Computed values

According to DFT (PBE), 2H-NbLiS₂ (112̄0) (d_slab = 5.0 Å) has a calculated band gap E_g of 0.00 eV. At the PBE+D3(BJ) level, Sb on the Ta site in NbTaSSe₃ (P3m1, #156) (1 out of 4) shows an energy of substitution of 3.51 eV. According to PBE0, a neutral H interstitial defect in BaMn₂Sb₂ (barium manganese antimonide) (I4/mmm, #139) (calculated in a cell of 25 atoms) has a calculated maximum gap around the Fermi energy of 1.044 eV, a calculated HOMO-LUMO gap of 1.044 eV, a M_tot per cell of 1 μB and a largest atomic spin magnetic moment of 4.354 μB. In the lab, undoped BaMn2Sb2 (tetragonal ThCr2Si2-type, I4/mmm) shows a band gap of 0.41 eV (four-probe electrical resistivity). According to hybrid DFT (HSE06), antiferrodistortive strontium titanium oxide (100) (d_slab = 5.6 Å) has a calculated band gap E_g of 4.66 eV. As measured, SrTiO3 (perovskite, I4/mcm) has a band gap of 3.25 eV (single crystal, 8 K, time-gated photoluminescence). At the DFT (PBE) level, Au on the Zn site in MgZnO₂ (magnesium zinc oxide) (R3̄m, #166) (25% Au doping, in-plane biaxial strain of -1.5%, (0001) orientation (pseudocubic {111})) shows a M_tot per cell of 0.974 μB and a largest atomic spin magnetic moment of 0.472 μB. At the PBE+D3(BJ) level, CdSrSbF (100) (P4/nmm, #129) (d_slab = 8.9 Å) shows an E_vac − E_CBM of 2.50 eV. At the hybrid DFT (HSE06) level, a film, in (010) orientation, of AlBN₂ (film thickness ~10 Å, plane indexed on the ordered lattice, In replacing the outermost Al atoms) shows a calculated band gap E_g of 0.00 eV. At the optB86b-vdW level, MoW₂S₃Se₃ (Cm, #8) shows a directional harmonic mean hole mass ⟨1/m_h*⟩⁻¹ of 0.794 mₑ.